Task: estimate the LDA result for lanthanum iron cobalt silicide (La2FeCoSi2) [P-4m2] ((001) in-plane biaxial strain of -1.5%) (remark: doubtful: the average over energy may be far from the value at the Fermi level itself, and can even change the other way).
Answer: density of states within about 0.2 eV of the Fermi level 0.478 states/eV per atom

Q: What does MACE-MPA-0 (machine-learned potential) give for Mn2PtNi9 [P4/mmm]?
A: The formation energy is -0.10 eV/atom.

Task: estimate the GGA-PBEsol result for Ge7Si3 [R3m].
Answer: hole mass (harmonic mean over directions) 0.065 m_e

Task: estimate the GW (G₀W₀@PBEsol) result for tungstic oxide [Pm-3m] ((001) in-plane biaxial strain of -1.5%).
Answer: calculated smallest direct gap 2.225 eV
Experiment gives unstrained WO3 (P21/c) a smallest direct gap of 3.5 eV (direct optical gap, photoelectrochemical).

Task: estimate the SCAN result for a sheet of InGaSeTe.
Answer: electron effective mass 0.16 m_e

Task: estimate the GGA-PBEsol result for Sc2F3Cl3 [P-6m2] (remark: without LO-TO splitting).
Answer: highest zone-center phonon 405 cm-1

Q: What does GGA-PBEsol give for VSi3C4 [P3m1]?
A: The density of states within about 0.4 eV of the Fermi level is 0.194 states/eV per atom.

Q: What does MACE-MPA-0 (machine-learned potential) give for magnesium cadmium zinc oxide (MgCdZn2O4) [P3m1] (P3m1-type order, 10% pairs of dissimilar atoms)?
A: The volume is 13.4 Å³/atom.

Q: What does GGA-PBE give for zinc-blende ZnSe [F-43m]?
A: The volume is 23.5 Å³/atom.
Experimentally, ZnSe (F-43m) has a volume of 22.76 Å³/atom (diffraction).

Task: estimate the HSE03 result for a 2D slab of Mo2SeS3 (both in-plane lattice constants changed by +1.6%) (remark: doubtful).
Answer: electron affinity 3.95 eV

Task: estimate the GW (G₀W₀@PBE) result for ScCu2GaO4 [P-3m1].
Answer: calculated smallest direct gap 2.572 eV

Task: estimate the rigid-ion Morse (force field) result for SnGeSi2O8 [Pm] (+2% biaxial strain parallel to (001), zero out-of-plane strain).
Answer: energy relative to the unstrained cell 13.88 meV/atom and mean in-plane stress, positive in tension 11.19 GPa

Q: What does GGA-PBE give for a sheet of Pb3GeSSe2Te?
A: The calculated band gap is 1.11 eV.

Q: What does PW91 give for sodium zinc oxide (Na2ZnO2) [P21/c]?
A: The calculated band gap is 1.49 eV.

Task: estimate the r²SCAN result for CuAg2AuSn2 intermetallic [P-3m1] (remark: doubtful: it includes the strain energy of another functional's geometry).
Answer: formation energy 0.17 eV/atom

Task: estimate the r²SCAN result for tantalum nickel silicide (TaNiSi2) [Pmn21].
Answer: formation energy -0.31 eV/atom